Within r2SCAN, Ga2InSbAs4 in Pmm2 is found to have a calculated electronic band gap of 0.0 eV. Y8Ru2CoNi in P422 was studied in PBEsol, where its V/N equals 23 A^3/atom. Within MACE-MPA-0 (machine-learned potential), Ga2Al3P3As2 in R3m is found to have a bulk modulus B of 85 GPa. In the lab, Si0.75Ge0.25 (diamond-type random alloy, Fd-3m) shows a highest zone-centre phonon of 502 cm⁻¹ (film, 300 K, Raman scattering). Within PET-OMat-S (machine-learned potential), GeSi3 in P2/m (remark: without LO-TO splitting) is found to have an ω_max(Γ) of 489 cm-1. Within optPBE-vdW, GaIn4As3Sb2 in Cm (remark: doubtful: it includes the strain energy of another functional's geometry) is found to have a ΔHf of -0.2 eV atom⁻¹. IrMnMoSi in Imm2 was studied in PBEsol, where its near-Fermi-level density of states (DOS, window half-width ≈ 0.4 eV) equals 0.374 states/eV per atom, its spin polarisation in the vicinity of the Fermi level equals 28.38 % and its maximum spin magnetic moment on a single atom equals 2.537 Bohr magnetons. TlIr5 in Cmmm was studied in HSE06, where its calculated electronic band gap equals 0.0 eV. Within HSE06, BaFrF3 in R3c is found to have a V/N of 26 A^3/atom. HgAlSBr in P3m1 was studied in vdW-DF3-opt2 (remark: without LO-TO splitting), where its ω_max(Γ) equals 496 cm-1. Ge3Pb3C2 in R3m was studied in BEEF-vdW, where its V/N equals 23 A^3/atom. AgBaP in P6_3/mmc was studied in HSEsol, where its calculated direct band gap equals 1.036 eV. PbLaKF6 in P3 was studied in SevenNet-0 (machine-learned potential), where its bulk modulus B equals 46 GPa. Within HSE12, HfSi2GeO8 in Cmm2 is found to have a calculated electronic band gap of 5.2 eV. Within MACE-MPA-0 (machine-learned potential), GaNi in Cmcm (remark: without LO-TO splitting) is found to have an ω_max(Γ) of 252 cm-1. Within r2SCAN+SOC, Ru3V in P6_3/mmc is found to have a V/N of 13 A^3/atom. Within PBEsol, W2PtCoP4 in P-3m1 (remark: without LO-TO splitting) is found to have an ω_max(Γ) of 403 cm-1.